At the DFT-LDA level, MoGeO₂ [R-3m] shows a Fermi velocity averaged over the Fermi surface of 6.210 10⁵ m/s.
According to DFT (PBEsol), Rh₃Cd₂Sb [P-3m1] (lattice fixed to that of Rh₃Zn₂Sb) has a density of states within about 0.2 eV of the Fermi energy of 0.576 states/eV per atom.
At the PET-MAD-S 1.6 (machine-learned potential) level, ordered NbAs₀.₂₅P₀.₇₅ [Pmm2] (biaxial ε∥ = -1.5%, (001) plane) shows an average volume per atom of 16.1 Å3/atom.
According to PET-MAD-S 1.6 (machine-learned potential), TaW2MoN4 [Pmm2] has an arithmetic mean of the Voigt and Reuss shear moduli of 127.6 GPa, a Young's modulus (Voigt–Reuss–Hill average) of 335.0 GPa, a Poisson's ratio (Voigt–Reuss–Hill average) of 0.313, a vL (polycrystal) of 5.763 km/s, a transverse sound velocity vt of the polycrystalline aggregate of 3.007 km/s and a Debye temperature from elastic wave velocities of 460.3 K.
At the DFT (PBEsol) level, bismuth oxyfluoride [R-3m] shows a ρ of 8.824 g/cm3, an average nearest-neighbour interatomic distance of 2.325 Å, a lattice parameter a of 3.967 Å, a c of 20.21 Å and an average distance from the Bi site to its 8 nearest neighbors of 2.465 Å. As measured, BiOF (zavaritskite, P4/nmm) has a density of 9.21 g/cm³ (from X-ray cell).
According to DFT (PBEsol), ZrGa2-type TiAl₂ (+2.25% [100]/[001] shear strain) has a lowest optical phonon frequency at Γ (imaginary shown as negative) of 219.1 cm-1.
According to r2SCAN meta-GGA, Hf4CN [I-4m2] has a density of states within about 0.2 eV of the Fermi energy of 0.359 states/eV per atom, a direction-averaged Drude plasma frequency of 3.858 eV, an ab-plane unscreened plasma frequency of 3.671 eV, an intraband plasma frequency ωp (E ∥ c) of 4.209 eV, a directionally averaged resistivity–mean free path product of 17.37 10⁻¹⁶ Ω m² and a basal-plane ρλ of 17.75 10⁻¹⁶ Ω m².
According to DFT (PBEsol), BeZnSeTe [R3m] (uniaxial ε_[1-100] = +4.5%, ε⊥ = 0) has an elastic strain energy of 14.08 meV per atom and a uniaxial stress (tension positive) of 4.654 GPa.
At the r2SCAN+SOC level, IrPt₃Rh₄ [R-3m] (under 1.5 GPa pressure) shows a calculated electronic band gap of 0.00 eV.
At the DFT-LDA level, Y₄O [Pm-3m] shows an E_f of -1.28 eV/atom.
According to DFT (PBEsol), ordered Mg₀.₂Cd₀.₂Zn₀.₆Se [Imm2] has an orientationally averaged effective hole mass (harmonic average) of 0.286 m_0, an arithmetic mean of the Voigt and Reuss shear moduli of 21.61 GPa, a Young's modulus (Voigt–Reuss–Hill average) of 57.69 GPa, a Poisson's ratio (Voigt–Reuss–Hill average) of 0.335 and a vL (polycrystal) of 4.172 km/s.
At the r2SCAN0 level, BaMg₂N₂ [P-3m1] (under 9 GPa pressure) shows a calculated electronic band gap of 2.78 eV.
According to r2SCAN meta-GGA, Ba2Zn4Al2SiGe [Amm2] (-1.5% uniaxial strain along [001]) has a lattice parameter a of 6.369 Å, a b of 6.401 Å, a c of 10.60 Å, a ρ of 5.308 g/cm3, an average nearest-neighbour interatomic distance of 2.751 Å and a shortest bond length from Ge to its first coordination sphere of 2.612 Å.
At the r2SCAN-L level, antiperovskite SnY₃C shows a density of states within about 0.2 eV of the Fermi energy of 0.456 states/eV per atom.
At the r2SCAN+D4 level, ordered Cd₀.₇₅Mg₀.₂₅O [Pmmm] (lattice fixed to that of Ca₃MgO₄) shows a calculated electronic band gap of 0.38 eV.
According to PBE0, ordered In₀.₇₅Ga₀.₂₅P₀.₇₅Sb₀.₂₅ [R3m] has a calculated min. direct gap of 1.371 eV.
According to r2SCAN meta-GGA, lead dioxide [I4/m] (under uniaxial strain of -3% in the [110] direction) has an elastic strain energy of 1.779 meV per atom and a uniaxial stress (tension positive) of -1.009 GPa.
According to DFT (PBEsol), CdAlPS [R3m] has a compression modulus of 74 GPa.
At the DFT (PBEsol) level, monoclinic gallium(III) sulfide shows an E_f of -0.70 eV/atom. Measurements on it find a formation enthalpy of -516 kJ/mol (298 K, thermochemical tables).
According to DFT (PBEsol), ordered In₀.₈Al₀.₂Sb [R3m] has an E_f of -0.07 eV/atom.
At the r2SCAN meta-GGA level, Co4AlIn2Ge [Pmmm] (+1.5% biaxial strain in the (001) plane) shows a lattice parameter a of 3.047 Å, a b of 4.287 Å, a c of 8.371 Å, a ρ of 8.581 g/cm3, an average nearest-neighbour interatomic distance of 2.544 Å and a shortest bond length from Co to its first coordination sphere of 2.476 Å.
According to optB86b-vdW, Pb4PBiO [I4mm] has a density of states within about 0.2 eV of the Fermi energy of 0.198 states/eV per atom.
At the DFT (PBEsol) level, Sc₃AgGa₂ [P4/mmm] shows an average volume per atom of 18.6 Å3/atom.
At the SevenNet-0 (machine-learned potential) level, Hf₂AlC [R3m] (remark: without LO-TO splitting) shows a highest-frequency Γ mode without LO–TO splitting of 536 cm-1.
At the r2SCAN meta-GGA level, ZnIn₃BiTe₄ [P1] shows an electron effective mass m* of 0.09 m_0.
At the DFT (PBEsol) level, LiNbO3-type magnesium titanate [R3c] (under uniaxial strain of -1.5% in the [0001] direction) shows a lowest optical phonon frequency at Γ (imaginary shown as negative) of 242.8 cm-1, a directionally averaged lattice thermal conductivity κL at room temperature of 12.02 W m⁻¹ K⁻¹, a κph(300 K) perpendicular to the c axis of 12.22 W m⁻¹ K⁻¹, a c-axis component of the lattice thermal conductivity tensor at room temperature of 11.62 W m⁻¹ K⁻¹ and a κl,avg (300 K, no isotope scattering) of 12.15 W m⁻¹ K⁻¹. Measurements on unstrained MgTiO3 (R-3) find a thermal conductivity of 6.7 W/(m K) (ceramic, 298 K, 1.7% porosity) and a thermal conductivity of 7.53 W/(m K) (commercial dielectric ceramic grade).
At the r2SCAN+SOC level, HfCu₅Al₄ [P4/mmm] shows an average volume per atom of 13.6 Å3/atom.
At the AM05 level, La₆IrO₁₂ [R-3] (uniaxial ε_[0001] = +2.4%, ε⊥ = 0) shows a total magnetic moment per atom of 0.16 Bohr magnetons per atom.
At the BEEF-vdW level, AgMgSn [I4mm] shows an E_f of -0.07 eV/atom.
At the HSE06 hybrid DFT level, Pb2GeSn [R-3m] shows a compression modulus of 37 GPa.
According to r2SCAN+rVV10, WZrS₂Se₂ [P3m1] (remark: without LO-TO splitting) has a highest-frequency Γ mode without LO–TO splitting of 390 cm-1.
At the HSE06 hybrid DFT level, NiAl2S4 [C2/m] (on the lattice of NiGa2S4) shows a total magnetic moment per atom of 0.00 Bohr magnetons per atom.